Task: estimate the PBE+D3(BJ) result for ZnGeN$_{2}$ (P$\bar{6}$m2, no. 187).
Answer: electronic density of states near the Fermi level (within about 0.2 eV) 0.403 states/eV per atom

Task: estimate the PBE result for Ni$_{2}$Pt$_{2}$MoTi (C2/m, no. 12) (ε$_{biax}$ = -1% in the (001) plane).
Answer: electronic density of states near the Fermi level (within about 0.2 eV) 0.795 states/eV per atom, E(ε) − E(0) 2.803 meV per atom and average in-plane normal stress (+ tensile, − compressive) -2.979 GPa

Task: estimate the vdW-DF result for HfPt2Se6 (P-3m1) (-1% uniaxial strain along [1-100]).
Answer: electronic density of states near the Fermi level (within about 0.2 eV) 0.111 states/eV per atom

Q: What does PBEsol give for shandite-type Tl$_{2}$Ni$_{3}$S$_{2}$?
A: The electronic density of states near the Fermi level (within about 0.2 eV) is 0.617 states/eV per atom.

Q: What does PBE give for GaTlMg$_{2}$ (F$\bar{4}$3m, no. 216)?
A: The electronic density of states near the Fermi level (within about 0.2 eV) is 0.394 states/eV per atom.

Task: estimate the rev-vdW-DF2 result for MoReS2Te2 (P-6m2) (at 3 GPa).
Answer: electronic density of states near the Fermi level (within about 0.2 eV) 0.343 states/eV per atom

Task: estimate the PBE result for PbSi$_{2}$Ge$_{3}$ (P3m1, no. 156) (under biaxial strain of +2.25% in the (0001) plane, other dimensions fixed).
Answer: electronic density of states near the Fermi level (within about 0.2 eV) 0.136 states/eV per atom, E(ε) − E(0) 9.988 meV per atom and average in-plane normal stress (+ tensile, − compressive) 2.673 GPa

Task: estimate the PBEsol result for Al$_{2}$Ru (P4/mmm, no. 123).
Answer: electronic density of states near the Fermi level (within about 0.2 eV) 0.357 states/eV per atom, ⟨v$_{F}$⟩ 8.389 10⁵ m/s, G$_{VRH}$ 76.65 GPa, VRH-averaged elastic modulus E 194.8 GPa, elastic stiffness coefficient c$_{11}$ 258.9 GPa and elastic stiffness coefficient c$_{12}$ 42.32 GPa

Q: What does PW91 give for SnSrGe$_{2}$ (P4/mmm, no. 123) (pressurized to 0.5 GPa) (remark: doubtful)?
A: The electronic density of states near the Fermi level (within about 0.2 eV) is 0.515 states/eV per atom and the ⟨v$_{F}$⟩ is 5.569 10⁵ m/s.

Q: What does PBEsol give for SnAuZnLi (F$\bar{4}$3m, no. 216) (pressurized to 4.5 GPa)?
A: The electronic density of states near the Fermi level (within about 0.2 eV) is 0.218 states/eV per atom and the ⟨v$_{F}$⟩ is 10.80 10⁵ m/s.

Task: estimate the PBE+D4 result for Al$_{2}$In$_{2}$N$_{3}$P (Pmm2, no. 25) ([100] axis strained uniaxially by -1.5%).
Answer: electronic density of states near the Fermi level (within about 0.2 eV) 0.089 states/eV per atom

Q: What does PBEsol give for WRuO$_{5}$ (Amm2, no. 38) (ε$_{biax}$ = +0.75% in the (010) plane)?
A: The electronic density of states near the Fermi level (within about 0.2 eV) is 0.263 states/eV per atom, the E(ε) − E(0) is 2.158 meV per atom and the average in-plane normal stress (+ tensile, − compressive) is 3.892 GPa.

Task: estimate the r2SCAN result for ordered Ba$_{0.5}$Ca$_{0.5}$NbO$_{3}$ (P4/mmm, no. 123).
Answer: electronic density of states near the Fermi level (within about 0.2 eV) 0.242 states/eV per atom

Task: estimate the TPSS result for WTa$_{2}$GeSi$_{4}$ (Pmm2, no. 25).
Answer: electronic density of states near the Fermi level (within about 0.2 eV) 0.479 states/eV per atom

Task: estimate the LDA result for NiO (F$\bar{4}$3m, no. 216).
Answer: electronic density of states near the Fermi level (within about 0.2 eV) 1.101 states/eV per atom, ⟨v$_{F}$⟩ 3.036 10⁵ m/s, spin polarization P close to the Fermi level -16.15 %, G$_{VRH}$ 16.71 GPa, VRH-averaged elastic modulus E 48.70 GPa and elastic stiffness coefficient c$_{11}$ 196.1 GPa
Measurements on NiO (Fm-3m) find a shear modulus of 90.77 GPa (single crystal, 298 K) and a Young's modulus of 231.9 GPa (single crystal, 298 K).

Task: estimate the WC result for TiTaC$_{2}$ (P$\bar{6}$m2, no. 187).
Answer: electronic density of states near the Fermi level (within about 0.2 eV) 0.303 states/eV per atom and ⟨v$_{F}$⟩ 5.831 10⁵ m/s